r²SCAN predicts that cubic Na₃TaSe₄ [I4̄3m] has a volume of 26.0 Å^3/atom. GGA-PBEsol predicts that monoclinic ordered MgSe₀.₂₅Te₀.₇₅ [Pm] has a mass per unit volume of 3.694 g/cm³, a mean nearest-neighbour (NN) spacing of 2.682 Å, a lattice constant a of 7.246 Å, a cell length b of 4.472 Å, a c-axis lattice parameter of 7.756 Å and an angle β between the conventional lattice vectors a and c of 90.04 °. LDA gives Hf2AlTiC4 [Pmmm] (-0.5% uniaxial strain along [100]) a D(E) averaged from about 0.2 eV below to about 0.2 eV above E_F of 0.321 states/eV per atom, a strain energy per atom of 0.310 meV atom⁻¹ and a uniaxial stress (+ tensile, − compressive) of -1.875 GPa. GGA-PBE predicts that monoclinic Pt₃NiGe₂Si₂ [Pm] has a volume of 15.5 Å^3/atom. GGA-PBE predicts that Ba3CdV2O9 [P-3m1] (on the lattice of Ba3CdTa2O9) has a calculated E_gap of 1.17 eV. PBE+D3(BJ) gives trigonal Te [P3121] (-2% uniaxial strain along [11-20]) a min. optical phonon freq. at Γ (imag. as negative) of 78.26 1/cm. PET-MAD-S 1.6 (machine-learned potential) predicts that cubic Ca₃NF₃ [Pm3̄m] has a volume of 15.7 Å^3/atom. PBE+D3 gives hexagonal AlBNP [P6̄m2] (+1.5% (0001) biaxial strain) a calculated lowest direct bandgap of 0.882 eV. optB88-vdW gives MoSeTe [P-3m1] (remark: doubtful: it includes the strain energy of another functional's geometry) a heat of formation of -0.37 eV atom⁻¹. r²SCAN gives rhombohedral ordered Sn₀.₅Ge₀.₅O [R3̄m] a volume of 14.7 Å^3/atom. GGA-PBE predicts that tetragonal ordered Cd₀.₅Zn₀.₅O [P4̄m2] has a volume of 14.6 Å^3/atom. GW (G0W0@PBE) gives trigonal LiBS₂ [P3m1] (+2% uniaxial deformation along [0001], cell otherwise fixed) a calculated E_gap of 1.92 eV. PET-OMAD-S (machine-learned potential) predicts that orthorhombic Al₂Sc₂InGa₂N₇ [Imm2] has a heat of formation of -0.90 eV atom⁻¹. GGA-PBE predicts that bcc Ta has a compression modulus of 194 GPa. Experiment gives it a bulk modulus of 200 GPa. GW (G0W0@PBEsol) gives orthorhombic BN [Fmm2] (-3% uniaxial strain parallel to [001]) a calculated E_gap of 5.16 eV. When unstrained BN (hexagonal, P63/mmc) is measured, the band gap is 5.97 eV (single crystal). GGA-PBE gives hexagonal Ti₂CS [P6₃/mmc] (P = 8 GPa) a calculated E_gap of 0.00 eV. As measured, Ti2CS (MAX phase, P63/mmc) at ambient pressure has a band gap of 0 eV (a metal, no gap). GGA-PBEsol predicts that trigonal TaWMo₂N₄ [P3m1] (-1.5% uniaxial strain parallel to [0001]) has an average lateral strain of 0.384 %. LDA gives TaMoS2Se2 [P3m1] a D(E) averaged from about 0.2 eV below to about 0.2 eV above E_F of 0.443 states/eV per atom. r2SCAN+SOC gives KBiTi2O6 [Fm-3m] (remark: doubtful) a hole effective mass m_h* harmonically averaged over directions of 1.487 m0. EAM (force field) predicts that alpha-Mg (-2% (0001) biaxial strain) (remark: without LO-TO splitting) has a highest optical phonon frequency at Γ of 324 1/cm. In experiments on unstrained Mg (hcp, P63/mmc), the highest zone-centre phonon is 241 cm⁻¹ (290 K, Γ3+ mode, from force-constant fit to measured phonon data). GGA-PBEsol predicts that tetragonal ZrO₂ [P4₂/nmc] (-2% (110) biaxial strain) has a strain energy per atom of 13.07 meV atom⁻¹ and an average in-plane stress (tensile positive) of -9.505 GPa. LDA gives hexagonal Nb₅Si₃ [P6₃/mcm] a mass per unit volume of 7.259 g/cm³, a mean nearest-neighbour (NN) spacing of 2.580 Å, a lattice constant a of 7.470 Å, a c-axis lattice parameter of 5.196 Å and a Nb-site bond distance averaged over the first neighbor shell of 2.658 Å. Measurements on it find a density of 7.05 g/cm³ (hexagonal, stabilized by carbon, nitrogen and boron) and a = 7.54, c = 5.249 Å (D8_8). SevenNet-l3i5 (machine-learned potential) predicts that trigonal ordered Hg₀.₅Zn₀.₅O [P3m1] has a heat of formation of -0.74 eV atom⁻¹. GGA-PBE predicts that ZrGeO4 [Pmn21] has a compression modulus of 198 GPa. In experiments on ZrGeO4 (I41/a), the bulk modulus is 238 GPa (high-pressure angle-dispersive powder X-ray diffraction).